B2 AlNi, at 4.5 GPa by BLYP → volume 12 Å³ per atom [expt.: AlNi (Pm-3m) at ambient pressure: volume 11.96 Å³/atom (diffraction)]
NbBiPb$_{2}$O$_{6}$ (P4/mmm) by DFT (r2SCAN) → density of states within about 0.2 eV of the Fermi level 0.196 states/eV per atom
In$_{4}$SbBi$_{3}$ (Pmma), Pmma order with 25% unlike pairs by DFT-PBE → density 8.166 g/cm³, mean distance to the nearest neighbour 3.097 Å, lattice constant a 7.023 Å, lattice constant b 7.026 Å, lattice constant c 9.958 Å
InPdSi (I4mm) by PET-OMat-S (machine-learned potential) → elastic constant C11 73.24 GPa, elastic constant C12 74.66 GPa, elastic constant C13 68.27 GPa, elastic constant C33 85.39 GPa, elastic constant C44 -19.33 GPa
Al$_{4}$Ga$_{4}$N$_{7}$As (Pm), at 3 GPa by PET-OMat-S (machine-learned potential) → volume 12 Å³ per atom
CSi$_{3}$O$_{8}$ (C2/m) by DFT-PBE → density 3.895 g/cm³, mean distance to the nearest neighbour 1.654 Å, lattice constant a 8.725 Å, lattice constant b 5.121 Å, lattice constant c 4.283 Å, β of the conventional cell 92.24 °
In$_{3}$BAs$_{3}$Bi (Amm2) by DFT-PBEsol → density of states within about 0.2 eV of the Fermi level 0.316 states/eV per atom
AgNa$_{4}$Cl$_{5}$ (Immm) by PET-OMat-S (machine-learned potential) → volume 23 Å³ per atom
BaCaF4 (R-3m), +2% biaxial strain in the (0001) plane, other dimensions held by DFT-PBE → energy relative to the unstrained cell 4.310 meV/atom, mean in-plane stress, positive in tension 2.392 GPa
W4N3 (I4/mmm), at 8 GPa by DFT (r2SCAN) → lattice constant a 4.221 Å, lattice constant c 8.580 Å, density 16.89 g/cm³, mean distance to the nearest neighbour 2.119 Å, shortest distance from N to its first shell of neighbours 2.110 Å, longest distance from N to its first shell of neighbours 2.145 Å
beta-cristobalite SiO$_{2}$ (I$\bar{4}$2d), at 5 GPa by DFT-PBE (remark: without LO-TO splitting) → top optical phonon 1051 cm⁻¹ [expt.: SiO2 (rutile (stishovite), P42/mnm) at ambient pressure: highest zone-centre phonon 967 cm⁻¹ (Raman scattering)]
Cd6SeS2Te3 (P31m) by hybrid DFT (HSE06) → calculated smallest direct gap 1.003 eV
ZrHf$_{2}$SSe$_{5}$ (P3m1), -0.8% biaxial strain in the (0001) plane by PBE+D3(BJ) → energy relative to the unstrained cell 1.385 meV/atom, mean in-plane stress, positive in tension -1.176 GPa
Nd2Ir2O7 (Fd-3m), +1.5% biaxial strain in the (001) plane by DFT-PBE → volume 13 Å³ per atom
Li2ZrWO6 (P4/m) by MACE-MPA-0 (machine-learned potential) → elastic constant C44 47.60 GPa
SnGeSeTe (R3m), +3% uniaxial strain along [0001], other dimensions held by HSE06@PBE → calculated smallest direct gap 0.780 eV
Sb$_{2}$Se$_{2}$Te (R$\bar{3}$m) by GW (G₀W₀@PBEsol) → calculated smallest direct gap 0.319 eV
NiCo$_{4}$Fe$_{5}$ (P4/mmm) by SevenNet-l3i5 (machine-learned potential) → energy of formation -0.1 eV per atom
Pb$_{3}$Se$_{2}$Te (Immm), -1.6% uniaxial strain along [010] by DFT-PBE → volume 31 Å³ per atom
trigonal Se, +0.8% uniaxial strain along [11-20] by PBE+D3(BJ) → lattice constant a 4.042 Å, lattice constant c 5.136 Å, density 5.388 g/cm³, mean distance to the nearest neighbour 2.446 Å, shortest distance from Se to its first shell of neighbours 2.446 Å, longest distance from Se to its first shell of neighbours 2.448 Å [expt.: unstrained Se (grey, P3121): density 4810 kg/m³; unstrained Se (trigonal chain structure, P3121): a = 4.368, c = 4.958 Å (x-ray diffraction)]
zinc blende MgTe by PET-OMat-S (machine-learned potential) → longitudinal speed of sound in a polycrystal 3.369 km/s, transverse speed of sound in a polycrystal 1.535 km/s, elastic Debye temperature 158.1 K
NaAsNF (R3m) by PBE+D3(BJ) → lowest optical phonon at the zone centre (negative if imaginary) 104.0 cm⁻¹, mean electronic relative permittivity 5.453, long-wavelength refractive index (mean over directions) 2.335, birefringence (extraordinary less ordinary index) -0.686
Cd7HgS8 (Cm), +1% biaxial strain in the (010) plane by DFT-PBEsol → longest distance from Hg to its first shell of neighbours 2.557 Å, strain normal to the (010) plane -1.122 %
BiGaFe$_{3}$ (R$\bar{3}$m) by DFT (r2SCAN) → density of states within about 0.2 eV of the Fermi level 0.513 states/eV per atom, spin polarisation near the Fermi level -25.14 %, largest spin moment on one atom 2.576 μB